DFT results

With r2SCAN, we obtain for Ga3 Sr2 in Cmcm a lattice constant a of 4.784 Å, a lattice constant b of 26.98 Å and a lattice constant c of 4.320 Å.
With r2SCAN, we obtain for Cu_Pd (12-fold site) in Ge1 In1 Pd5 in P4/mmm (1 out of 20) a lattice constant a of 4.023 Å, a lattice constant c of 6.928 Å, a mean distance from the doped site to its 12 nearest neighbours of 2.813 Å and a change in volume per atom of -0.568 %.
Calculations on S_P (site 3 of 7) in Al2 Ga6 N1 P7 in R3m (1 out of 21) with r2SCAN yield a lattice constant a of 3.798 Å, a lattice constant c of 74.32 Å, a mean distance from the doped site to its 4 nearest neighbours of 2.432 Å and a change in volume per atom of 0.681 %.
With HSE06, we obtain for Ag2 Cs1 Rb1 S1 Se1 in Pm a lattice constant a of 5.603 Å, a lattice constant b of 5.222 Å, a lattice constant c of 15.70 Å, a density of 3.941 g/cm³, a mean distance to the nearest neighbour of 2.746 Å and a mean distance from Ag to its 4 nearest neighbours of 2.614 Å.
With r2SCAN, we obtain for Cl_O in Ba3 N2 Ni1 O1 in P4/mmm (1 out of 4) a lattice constant a of 4.091 Å, a lattice constant c of 9.191 Å, a mean distance from the doped site to its 6 nearest neighbours of 3.054 Å and a change in volume per atom of 2.480 %.
With r2SCAN, we obtain for Te_Sb (site 6 of 8) in Al3 Ga3 In2 Sb8 in P1 (1 out of 16) a lattice constant a of 4.429 Å, a lattice constant b of 7.699 Å, a lattice constant c of 15.16 Å, a mean distance from the doped site to its 4 nearest neighbours of 2.824 Å and a change in volume per atom of 0.933 %.
Calculations on Ir1 La1 Sr1 in P3m1 with PBEsol yield a lattice constant a of 4.197 Å and a lattice constant c of 6.768 Å.
Calculations on Cd1 Te2 Zn1 in R3m with PBEsol yield a lattice constant a of 4.431 Å and a lattice constant c of 87.44 Å.
With r2SCAN, we obtain for Lu4 N1 O3 in Pm-3m a lattice constant a of 4.682 Å, a density of 12.33 g/cm³, a mean distance to the nearest neighbour of 2.341 Å and a mean distance from N to its 6 nearest neighbours of 2.341 Å.
Calculations on Mn_Ru in Os1 P4 Ru1 in P2/m (1 out of 8) with HSE06 yield a lattice constant a of 5.084 Å, a lattice constant b of 2.879 Å, a lattice constant c of 5.883 Å, a mean distance from the doped site to its 6 nearest neighbours of 2.321 Å and a change in volume per atom of -0.401 %.
With r2SCAN, we obtain for Ga_Ge (site 2 of 2) in Ge2 Se8 Si1 Sn1 in P2 (1 out of 8) a lattice constant a of 5.922 Å, a lattice constant b of 9.763 Å, a lattice constant c of 5.943 Å, a mean distance from the doped site to its 4 nearest neighbours of 2.406 Å and a change in volume per atom of -0.839 %.
With r2SCAN, we obtain for F6 Li1 Rh1 in R-3 a lattice constant a of 4.894 Å and a lattice constant c of 13.47 Å. As measured, F6 Li1 Rh1 (R-3) has a = 5.02, c = 13.559 Å (299 K, synchrotron powder XRD).
With PBEsol, we obtain for a thin (100)-oriented layer of Mo2 Ta3 W1 (~9 Å thick, indexed on the ordered crystal's axes) a lattice constant a of 4.461 Å, a lattice constant b of 9.592 Å, a mean distance to the nearest neighbour of 2.709 Å and a height between the outermost atoms of 6.924 Å.
Calculations on La1 P1 Se1 Sr1 in R3m with r2SCAN yield a lattice constant a of 4.362 Å and a lattice constant c of 21.53 Å.
Calculations on In substituting for Ga (site 2 of 3) in Cu4Ga3AlO8 in P2/m (1 in 6) with r2SCAN yield a lattice constant a of 5.181 Å, a lattice constant b of 2.978 Å, a lattice constant c of 11.40 Å, a mean distance from the doped site to its 6 nearest neighbours of 2.116 Å and a change in volume per atom of 3.289 %.
With r2SCAN, we obtain for N_O in Bi1 O1 Se1 in I4/mmm (1 out of 10) a lattice constant a of 4.004 Å, a lattice constant c of 15.64 Å, a mean distance from the doped site to its 4 nearest neighbours of 2.286 Å and a change in volume per atom of 1.138 %.